First-principles data

We ran PET-OMat-S (machine-learned potential) on Cu$_2$HgSiTe$_4$ in I$\bar{4}$2m (at 4 GPa) and found that its volume per atom is 26.8 Å³ per atom.
When Al$_2$GaNP$_2$ in P3m1 (at 1.5 GPa) is calculated with PET-OMAD-S+D3(BJ) (machine-learned potential), the volume per atom is 16.5 Å³ per atom.
When Al$_3$PAsSb in Cm is calculated with PBEsol, the volume per atom is 24.0 Å³ per atom.
We ran CHGNet 0.3.0 (machine-learned potential) on magnesium chromite (MgCr$_2$O$_4$) in Cmc2$_1$ (+1% uniaxial strain along [001]) and found that its volume per atom is 9.9 Å³ per atom. As measured, unstrained MgCr2O4 (Fd-3m) has a volume of 10.32 Å³/atom (293 K, diffraction).